At the r2SCAN+SOC level, Hf3TaC4 in P4/mmm (remark: doubtful: it includes the strain energy of another functional's geometry) shows an enthalpy of formation of -1.1 eV per atom.
At the HSE06@PBE level, a nanosheet of ordered In0.5Ga0.5Se (uniaxial strain of +2% parallel to the shortest primitive vector, no Poisson relaxation) shows a calculated band gap of 2.2 eV.
At the DFT-PBE level, a nanosheet of GaInSeTe2 (at the lattice parameters of InSbSeTe2) shows a mean distance to the closest neighbouring atom of 2.612 Å, a thickness between the outermost atoms of 7.596 Å and a mean Ga-site bond distance (CN = 6) of 3.404 Å.
According to DFT (LDA), NbPBr in P-6m2 (remark: doubtful: it includes the strain energy of another functional's geometry) has an enthalpy of formation of -0.8 eV per atom.
At the PBE+D3(BJ) level, the Au-Ag-Cd compound AuAgCd2 in Fm-3m, No. 225 shows an atomic volume of 18 Å³ per atom. When it is measured, the volume is 18.35 Å³/atom (diffraction).
At the DFT-PBE level, HgMnS2 in Cm shows an atomic volume of 24 Å³ per atom.
According to DFT-PBE, CuAuNiGa in F-43m has an atomic volume of 14 Å³ per atom.
According to HSE06@PBE, Y2GeSnO7 in Cm, No. 8 ((010) biaxial strain, ε = -0.75%) has a calculated band gap of 5.1 eV.